First-principles data

* TiWSSe3 [P3m1]: HSE06+D3(BJ) C33 77.77 GPa, C44 18.99 GPa, Voigt-Reuss-Hill Poisson ratio ν_VRH 0.234
* orthorhombic silicon diselenide, at 2 GPa: r²SCAN+D3(BJ) (remark: without LO-TO splitting) highest-frequency Γ mode without LO–TO splitting 513 cm^-1; vs measured: SiSe2 (bulk chain structure of edge-sharing tetrahedra, Ibam) at ambient pressure: highest zone-centre phonon 515 cm⁻¹ (Raman)
* ScWO4 [#65]: LDA near-Fermi-level density of states (DOS, window half-width ≈ 0.2 eV) 0.353 states/eV per atom
* 1T-platinum disulfide, at 1.5 GPa: HSE06+D3(BJ) computed smallest direct gap 1.372 eV
* TaNb2Hg6In3 [Cmmm]: GGA-PBEsol near-Fermi-level density of states (DOS, window half-width ≈ 0.4 eV) 0.584 states/eV per atom
* Zr4GaGeC2 [#187]: GGA-PBEsol near-Fermi-level density of states (DOS, window half-width ≈ 0.2 eV) 0.336 states/eV per atom, shear modulus (VRH average) 95.69 GPa, E_Hill 235.7 GPa, C11 275.2 GPa, C12 82.47 GPa, C13 87.57 GPa
* TiGaAl [#129]: r²SCAN (remark: doubtful) intraband plasma frequency ω_p (E ∥ ab) 3.255 eV
* alpha-tin telluride: GGA-PBEsol density 6.568 g/cm³, a 4.448 Å, unit-cell parameter c 10.90 Å; vs measured: SnTe (cubic, Fm-3m): density 6.472 g/cm³ (single crystal, 80 K)
* CoNiCuAl3 [#156]: LDA (remark: doubtful: it includes the strain energy of another functional's geometry) E_form -0.52 eV/atom
* YLu2F3Br6 [C2/m]: r²SCAN+D3(BJ) E_form -3.00 eV/atom
* RbLiCdO2 [#12], +3% biaxial strain in the (001) plane, other dimensions held: GGA-PBEsol (remark: doubtful) static relative permittivity 10.9
* Co2Pt2NiAl [P4mm]: GGA-PBEsol volume per atom 12.4 Å³/atom
* strontium hexafluorogermanate (SrGeF6) [#225], +2.4% biaxial strain in the (111) plane: GGA-PBEsol computed energy gap 6.21 eV
* Zn3SeTe2 [I-4m2]: GGA-PBEsol a 4.202 Å, unit-cell parameter c 17.70 Å, density 5.636 g/cm³, mean NN distance 2.548 Å
* Sn2PbSi5 [#111]: SevenNet-0 (machine-learned potential) volume per atom 26.5 Å³/atom
* CuIn2PSe2 [#119], at 2 GPa: GW (G₀W₀@HSE06) computed energy gap 0.65 eV